When tetragonal AgAuAl$_{2}$Te$_{4}$ (space group I$\bar{4}$2m) is calculated with r2SCAN+rVV10, the E$_{form}$ is -0.32 eV/atom. When MoMnB2 (space group Amm2) is calculated with DFT-r2SCAN, the electronic DOS at the Fermi energy is 0.22 per eV per atom. We ran r2SCAN+rVV10 on triclinic C$_{17}$H$_{18}$N$_{2}$S$_{2}$ (space group P$\bar{1}$) and found that its electron density-of-states effective mass is 6.6 mₑ, its effective density of states at the conduction band edge at 300 K is 4.3e+20 cm⁻³, its ΔE to next CB is 0.02 eV, its hole effective mass is 4.7 mₑ, its valence band DOS mass is 5.2 mₑ and its effective valence band density of states (300 K) is 3e+20 cm⁻³. When the 119Sn Mössbauer spectrum of YCuSn2 (space group P4/nmm) is calculated with DFT-r2SCAN, the average Mössbauer isomer shift (IS) referenced to CaSnO$_{3}$ or SnO$_{2}$ is 2.07 mm/s. When tetragonal AgCuF$_{3}$ (space group P4/mbm) is calculated with DFT-r2SCAN, the E$_{form}$ is -1.55 eV/atom. When monoclinic KCuPO$_{4}$·H$_{2}$O (space group P2$_{1}$/c) is calculated with DFT-r2SCAN, the V/N is 11.9 Å^3/atom. As measured, it has a volume of 11.99 Å³/atom (diffraction). We ran DFT-r2SCAN on Y2Pd9Zn (space group P4/mmm) and found that its Y 4d PDOS at E$_{F}$ (states/eV/Y atom) is 0.44, its Pd 4d PDOS at E$_{F}$ (states/eV/Pd atom) is 0.73 and its Zn 3d PDOS at E$_{F}$ (states/eV/Zn atom) is 0.014. When Sc3RhGa2 (space group P4/mmm) is calculated with DFT-r2SCAN, the energy width ΔE of the hyperbolic window is 0.00 eV and the ⟨ε$_{2}$^inter⟩ (800–2500 nm) is 28. When tetragonal CaLaIn$_{2}$ (space group I4/mmm) is calculated with DFT-r2SCAN, the La 5d orbital occupancy per atom is 2.3, the mean energy of the filled lanthanum 5d states measured from the Fermi level is -1.69 eV, the La 4f orbital occupancy per atom is 0.1, the mean energy of the filled lanthanum 4f states measured from the Fermi level is -0.92 eV, the In 5s orbital occupancy per atom is 1.2 and the mean energy of the filled indium 5s states measured from the Fermi level is -5.37 eV. We ran r2SCAN+rVV10 on tetragonal BeGa$_{2}$Te$_{4}$ (space group I$\bar{4}$) and found that its energy separation ΔE to the next valence band is 0.00 eV. When Ba2EuTaO6 (barium europium tantalum oxide) (space group R-3) is calculated with DFT-r2SCAN, the E$_{form}$ is -3.27 eV/atom. We ran DFT-r2SCAN on monoclinic Sc$_{2}$Pd$_{3}$Al$_{9}$ (space group C2/c) and found that its mean Bader charge on scandium atoms is 1.39 e, its mean Bader charge on palladium atoms is -3.80 e and its mean Bader charge on aluminum atoms is 0.96 e. We ran DFT-r2SCAN on tetragonal SrPt$_{2}$GeSi (space group P4/nmm) and found that its reflectance at a wavelength of 450 nm is 43 %, its reflectance at a wavelength of 550 nm is 61 %, its reflectance at a wavelength of 633 nm is 60 % and its reflectance at a wavelength of 650 nm is 61 %. We ran DFT-r2SCAN on monoclinic HfZrTiPd$_{4}$As$_{4}$ (space group Pm) and found that its Hf 5d PDOS at E$_{F}$ (states/eV/Hf atom) is 0.11, its Zr 4d PDOS at E$_{F}$ (states/eV/Zr atom) is 0.15, its Ti 3d PDOS at E$_{F}$ (states/eV/Ti atom) is 0.33, its Pd 4d PDOS at E$_{F}$ (states/eV/Pd atom) is 0.060, its As 4s PDOS at E$_{F}$ (states/eV/As atom) is 0.003 and its As 4p PDOS at E$_{F}$ (states/eV/As atom) is 0.065. We ran DFT-r2SCAN on orthorhombic Ba$_{2}$ZnGe$_{3}$ (space group Fmmm) and found that its imaginary dielectric function ε$_{2}$ (interband only) at 0.5 eV is 21, its imaginary dielectric function ε$_{2}$ (interband only) at 0.75 eV is 17, its imaginary dielectric function ε$_{2}$ (interband only) at 1 eV is 15, its imaginary dielectric function ε$_{2}$ (interband only) at 1.25 eV is 12, its imaginary dielectric function ε$_{2}$ (interband only) at 1.5 eV is 12 and its imaginary dielectric function ε$_{2}$ (interband only) at 2 eV is 13. We ran DFT-r2SCAN on monoclinic Pd$_{4}$Cu$_{3}$Sb$_{2}$ (space group C2/m) and found that its electronic density of states N(E$_{F}$) with SO coupling is 0.39 per eV per atom.